With DFT-PBE, we obtain for CsGe3P3 [Pmc21, No. 26] a calculated smallest direct gap of 1.552 eV.
Calculations on Sc2Ge2Te5 [P-3m1, No. 164] with B3LYP yield a calculated smallest direct gap of 1.613 eV.
Calculations on Cd6S5Se [P3m1] (+1.6% biaxial strain in the (10-10) plane, other dimensions held) with HSE06@PBE yield a calculated smallest direct gap of 1.561 eV.
As measured, Ta2O5 (Amm2) has a band gap of 4.0 eV (powder, diffuse reflectance). With DFT-PBEsol, we obtain for Ta2O5 [Cm, No. 8] a calculated smallest direct gap of 3.139 eV.
Calculations on HfSn2N4 [P21/m, No. 11] (at 5 GPa) with DFT-PBE yield a calculated smallest direct gap of 1.090 eV.
With mBJ, we obtain for Sr2InVO6 [Fm-3m, No. 225] (fixed Sr2InTaO6 cell) a calculated smallest direct gap of 2.445 eV.
Calculations on Al5InN6 [P31m, No. 157] ((0001) biaxial strain, ε = +3%) with GW (G0W0@PBE) yield a calculated smallest direct gap of 3.671 eV.
With revPBE+D3(BJ), we obtain for a sheet of Bi3SbTe6 (-1.2% uniaxial strain along a shortest lattice vector) a calculated smallest direct gap of 1.166 eV.
With HSE06@PBE, we obtain for CHf2O6 [C222, No. 21] a calculated smallest direct gap of 6.266 eV.
With r²SCAN+D3(BJ), we obtain for BiGaSe2Te [R3m, No. 160] a calculated smallest direct gap of 1.029 eV.
Calculations on K4CdP2 [R-3m, No. 166] (-0.8% uniaxial deformation along [11-20]) with DFT-PBEsol yield a calculated smallest direct gap of 0.960 eV.
With HSE06@PBE, we obtain for Ru4GeSi3 [R3, No. 146] (-2.4% uniaxial deformation along [0001]) (remark: doubtful: the step to a band edge, which was taken from another method's bands, may not hold here) a calculated smallest direct gap of 0.395 eV.